Simulation summary

formula  symmetry  case  theory  result  measured
HfCrCSi  No. 160  P = 6 GPa  PBE+rVV10L  mean atomic volume 12.7 Å³/atom  -
Na$_{3}$Li$_{3}$Cl$_{4}$I$_{2}$  No. 10  -3% (100) biaxial strain  DFT (PBEsol)  direction-averaged hole mass m$_{h}$ (harmonic mean) 0.590 m0; strain-induced change in total energy 7.340 meV per atom; average in-plane stress (tensile positive) -1.650 GPa  -
2H-zinc(II) sulfide  -  +0.75% (10$\bar{1}$0) biaxial strain  PBEsol+D3  direction-averaged hole mass m$_{h}$ (harmonic mean) 0.459 m0; strain-induced change in total energy 0.888 meV per atom; average in-plane stress (tensile positive) 1.115 GPa  unstrained ZnS (P63mc): hole mass 1.4 m_e (along c, top)
Hf$_{4}$CN$_{3}$  No. 221  +0.5% (001) biaxial strain  DFT (PBEsol)  calculated VBM–CBM gap 0.00 eV  -